orthorhombic B₃Sb₂As [Imm2]
functional: SCAN
remark: doubtful: it includes the strain energy of another functional's geometry
formation energy: 0.25 eV per atom

orthorhombic iron(III) titanate [Cmc2₁], +3% uniaxial strain along [100], other dimensions held
functional: revPBE
largest spin moment on one atom: 3.982 μB

rhombohedral Zn₄PdPtLi₂ [R3̄m]
functional: LDA
formation energy: -0.52 eV per atom

cubic Ge₂Si [Fm3̄m]
functional: PBE
density: 4.785 g/cm³
mean distance to the nearest neighbour: 2.693 Å
lattice constant a: 6.220 Å
mean distance from the Ge site to its 10 nearest neighbours: 2.943 Å

rhombohedral Mo₄Ta [R3̄m]
functional: PBE
volume: 16.8 Å³ per atom

PtZrS₂Se₂, nanosheet, +3% uniaxial strain in its plane, at right angles to a shortest lattice vector, other dimensions held
functional: HSE06@PBE
remark: doubtful
ionization potential: 5.90 eV

cubic TiZrBa₂O₆ [Fm3̄m], at 20 GPa
functional: rigid-ion Morse (force field)
volume: 12.5 Å³ per atom

β-Fe2PO5 [I41/amd]
functional: r2SCAN
net magnetic moment: 0.00 μB per atom

trigonal GeSi₂C₂Sn [P3m1], +0.8% uniaxial strain along [11-20]
functional: PBEsol
lattice constant a: 3.483 Å
lattice constant c: 17.54 Å
density: 4.867 g/cm³
mean distance to the nearest neighbour: 2.036 Å
shortest distance from C to its first shell of neighbours: 1.863 Å
longest distance from C to its first shell of neighbours: 2.172 Å

BiSbTe3, sheet
functional: PBE
calculated smallest direct gap: 1.079 eV

trigonal In₂PSb [P3m1], at 1 GPa
functional: LDA
density of states within about 0.2 eV of the Fermi level: 0.053 states/eV per atom

orthorhombic magnesium selenate [Cmcm]
functional: r2SCAN
volume: 12.1 Å³ per atom

Ti3SiO8 [C2/m]
functional: PBE
calculated smallest direct gap: 1.533 eV

monoclinic Ni₃MnF₈ [P2/m], -2.4% biaxial strain in the (001) plane, other dimensions held
functional: PET-OMat-S (machine-learned potential)
energy relative to the unstrained cell: 9.878 meV/atom
mean in-plane stress, positive in tension: -5.366 GPa

Li8PbO6 [R-3]
functional: LDA
volume: 9.1 Å³ per atom
measured: volume 9.24 Å³/atom (diffraction)

ZrSnO4 [P2/c]
functional: CHGNet 0.3.0 (machine-learned potential)
volume: 14.5 Å³ per atom

β-tritin tetranitride [P6₃/m]
functional: PBEsol
remark: doubtful: the gap is so narrow that the bands may be crossed or inverted
calculated band gap: 0.12 eV
measured: Sn3N4 (γ, spinel, Fd-3m): band gap 1.6 eV (direct, approximate)

GeSi7 [Amm2], +1% uniaxial strain along [001]
functional: Tersoff (force field)
remark: without LO-TO splitting
highest zone-center phonon frequency: 526 cm⁻¹

SiC [P3m1], +3% uniaxial strain along [0001], other dimensions held
functional: PBEsol
remark: without LO-TO splitting
highest zone-center phonon frequency: 870 cm⁻¹
measured: unstrained SiC (3-layer polytype, F-43m): highest zone-centre phonon 795 cm⁻¹ (Raman)

stannite HgCu₂GeS₄, +1.5% uniaxial strain along [110]
functional: PBEsol
energy relative to the unstrained cell: 1.079 meV/atom
uniaxial stress, positive in tension: 1.256 GPa

rhombohedral Al₂Cu₅Ag [R3̄m]
functional: EAM (force field)
elastic constant C11: 170.5 GPa
elastic constant C12: 93.99 GPa
elastic constant C13: 71.18 GPa
elastic constant C33: 181.7 GPa
elastic constant C44: 15.27 GPa

tetragonal InLiRb₂Cl₆ [P4/mmm]
functional: PBE
remark: doubtful: it includes the strain energy of another functional's geometry
formation energy: -1.62 eV per atom

rhombohedral magnesium germanium nitride [R3m]
functional: HSE06
calculated band gap: 1.36 eV
measured: MgGeN2 (Pna21): band gap 4.28 eV (film, optical transmittance)

B2NAs [P-6m2]
functional: rev-vdW-DF2
remark: doubtful
formation energy: 0.61 eV per atom

NiAs-type titanium monoarsenide
functional: PBEsol
volume: 17.1 Å³ per atom

monoclinic Bi₄AsO₄Br [C2/m]
functional: PBE
lattice constant a: 12.93 Å
lattice constant b: 3.931 Å
lattice constant c: 8.140 Å
density: 8.729 g/cm³
mean distance to the nearest neighbour: 2.443 Å
β of the conventional cell: 104.0 °

SnSeS [P1], +1% biaxial strain in the (001) plane
functional: PET-OMat-S+D3(BJ) (machine-learned potential)
volume: 24.2 Å³ per atom

tetragonal SnHfSr₂O₆ [P4/mmm]
functional: PBEsol
density: 6.950 g/cm³
mean distance to the nearest neighbour: 2.202 Å
lattice constant a: 4.090 Å
lattice constant c: 8.121 Å
mean distance from the Sn site to its 6 nearest neighbours: 2.037 Å

orthorhombic GaIn₄P₅ [Imm2], -1.2% uniaxial strain along [001]
functional: r2SCAN
mean electron effective mass: 0.09 electron masses

Li6SiCrO8 [Pm]
functional: PBE
remark: doubtful
mean electron effective mass: 8.18 electron masses

α-Si3N4 [P31c], +0.5% biaxial strain in the (0001) plane
functional: GFN1-xTB (tight binding)
calculated band gap: 4.69 eV
measured: unstrained Si3N4 (P31c): optical gap 5.6 eV (powder, diffuse reflectance edge)

trigonal AlB₃N₃P [P3m1]
functional: GFN1-xTB (tight binding)
lowest optical phonon at the zone centre (negative if imaginary): -60.19 cm⁻¹